First-principles data

monoclinic potassium disilicate (K2Si2O5) in Cc, monoclinic was studied in optB88-vdW, where its atomic volume equals 15.2 A^3/atom. Experimentally, it has a volume of 15.15 Å³/atom (150 K, diffraction).

cubic MnPd in Pm-3m, cubic was studied in HSE06+D3, where its atomic volume equals 14.6 A^3/atom. Experimentally, it has a volume of 15.63 Å³/atom (diffraction).

ilmenite-type cobalt titanate was studied in revPBE+D3 (remark: D3 may have made this false), where its atomic volume equals 10.3 A^3/atom. When CoTiO3 (R-3) is measured, the volume is 10.31 Å³/atom (diffraction).

wittichenite BiCu3S3 was studied in r²SCANh, where its atomic volume equals 19.4 A^3/atom. In the lab, it shows a volume of 19.26 Å³/atom (diffraction).

Within MS2, orthorhombic Cs2ZnGe3Se8 in P2_12_12_1, orthorhombic is found to have an atomic volume of 32.0 A^3/atom. In experiments on it, the volume is 30.14 Å³/atom (293 K, diffraction).

cubic trichromium silicide (Cr3Si) in Pm-3n, cubic was studied in RPBE, where its atomic volume equals 11.7 A^3/atom. Experimentally, Cr3Si (Pm-3n) has a volume of 11.81 Å³/atom (diffraction).

Li2ZnSnSe4 in Pc was studied in r²SCAN0, where its atomic volume equals 24.6 A^3/atom. Experiment gives it a volume of 24.45 Å³/atom (296 K, diffraction).

A15 V3Sn in Pm-3n was studied in HSE06+D3, where its atomic volume equals 15.4 A^3/atom. As measured, V3Sn (Pm-3n) has a volume of 15.35 Å³/atom (diffraction).

orthorhombic heptachromium tricarbide was studied in r2SCAN meta-GGA, where its atomic volume equals 9.3 A^3/atom. Experimentally, it has a volume of 9.63 Å³/atom (diffraction).

Within LAK, Nb2SnC MAX phase in P63/mmc is found to have an atomic volume of 16.4 A^3/atom.

Within HSE06+D3, NbI5 in P-1 is found to have an atomic volume of 36.0 A^3/atom. As measured, NbI5 (P-1) has a volume of 37.95 Å³/atom (diffraction).

DyCuGe in P63mc was studied in optB88-vdW, where its atomic volume equals 18.9 A^3/atom.

Within MACE-MPA-0 (a learned potential that was trained on PBE), at its own relaxed structure and not DFT's, GdSi in Pnma is found to have an atomic volume of 22.4 A^3/atom. As measured, it has a volume of 22.12 Å³/atom (diffraction).

cattierite (cobalt disulfide) was studied in DFT-LDA, where its atomic volume equals 12.7 A^3/atom. When it is measured, the volume is 14.16 Å³/atom (295 K, diffraction).

Within r²SCAN-L, monoclinic niobium pentafluoride (NbF5) in C2/m, monoclinic is found to have an atomic volume of 14.5 A^3/atom. Measurements on it find a volume of 14.72 Å³/atom (diffraction).

Within DFT-LDA, A15 Ti3Ir is found to have an atomic volume of 14.8 A^3/atom. When it is measured, the volume is 15.64 Å³/atom (diffraction).

monoclinic gallium trichloride (GaCl3) in C2/m, monoclinic was studied in BEEF-vdW, where its atomic volume equals 33.0 A^3/atom. Experimentally, it has a volume of 29.31 Å³/atom (diffraction).

Within DFT (PBEsol), monoclinic Nb3Se5Cl7 in P2_1/m, monoclinic is found to have an atomic volume of 25.9 A^3/atom. When it is measured, the volume is 24.81 Å³/atom (diffraction).

Within vdW-DF3-opt2, frankdicksonite (barium fluoride) is found to have an atomic volume of 19.6 A^3/atom. In the lab, it shows a volume of 19.86 Å³/atom (diffraction).

Within r²SCANh, hexagonal Mn3Ge is found to have an atomic volume of 15.5 A^3/atom.

corundum-type Mg4Ta2O9 in P-3c1 was studied in PBE0, where its atomic volume equals 10.8 A^3/atom. When Mg4Ta2O9 (P-3c1) is measured, the volume is 10.82 Å³/atom (diffraction).

AlB2-type yttrium disilicide was studied in BEEF-vdW, where its atomic volume equals 19.0 A^3/atom. In the lab, it shows a volume of 17.53 Å³/atom (diffraction).

ferberite (iron tungstate) in P2/c, monoclinic was studied in HSEsol, where its atomic volume equals 10.9 A^3/atom. Experimentally, it has a volume of 11.25 Å³/atom (diffraction).

Tm2S3 in Ia-3 was studied in B3LYP, where its atomic volume equals 25.3 A^3/atom. In experiments on it, the volume is 24.35 Å³/atom (diffraction).

Within revPBE, Cu2ZnSiS4 in Pmn21 is found to have an atomic volume of 18.9 A^3/atom. In the lab, it shows a volume of 18.26 Å³/atom (296 K, diffraction).

Within r2SCAN meta-GGA, chalcopyrite-type zinc germanium phosphide is found to have an atomic volume of 19.9 A^3/atom. Experiment gives it a volume of 20.05 Å³/atom (diffraction).

orthorhombic palladium monogermanide was studied in r2SCAN meta-GGA, where its atomic volume equals 16.1 A^3/atom. Experimentally, PdGe (Pnma) has a volume of 15.75 Å³/atom (diffraction).

Within r²SCANh, Sr2Si5N8 in Pmn21 is found to have an atomic volume of 12.1 A^3/atom.

Within DFT (PBEsol), half-Heusler MnNiSb in F-43m, cubic is found to have an atomic volume of 16.4 A^3/atom. Measurements on it find a volume of 17.35 Å³/atom (diffraction).

Within rev-vdW-DF2, antiferroelectric potassium cyanide is found to have an atomic volume of 22.2 A^3/atom.

Within SCAN, fluorite-type lead fluoride is found to have an atomic volume of 17.2 A^3/atom. Measurements on it find a volume of 17.46 Å³/atom (diffraction).

BaEr2CuO5 in Pnma was studied in revPBE, where its atomic volume equals 14.0 A^3/atom. Measurements on BaEr2CuO5 (Pnma) find a volume of 13.53 Å³/atom (diffraction).